B4 zinc(II) oxide was studied in PBE (remark: doubtful), where its mean electronic relative permittivity equals 5.494 and its long-wavelength refractive index (mean over directions) equals 2.344. As measured, ZnO (P63mc) has an electronic permittivity of 3.72 and a refractive index of 2.01 (average index). Within PBEsol+D3(BJ), zincblende silicon carbide is found to have a mean electronic relative permittivity of 6.997, a long-wavelength refractive index (mean over directions) of 2.645 and a birefringence (extraordinary less ordinary index) of 0.000. Experimentally, SiC (F-43m) has an electronic permittivity of 6.38 (3C, 298 K) and a refractive index of 2.7 (3C, at 500 nm). Experimentally, SiC (6-layer polytype, P63mc) has a size of the birefringence of 0.043 (at 589 nm, Thibault's sodium-light value). CdZnSSe in Pmc21 (+2.4% uniaxial strain along [010], other dimensions held) was studied in PBEsol (remark: doubtful), where its mean electronic relative permittivity equals 7.052 and its long-wavelength refractive index (mean over directions) equals 2.655. Li4PCl in R-3m (-1.5% biaxial strain in the (0001) plane) was studied in PBEsol (remark: doubtful), where its mean electronic relative permittivity equals 4.867 and its long-wavelength refractive index (mean over directions) equals 2.206.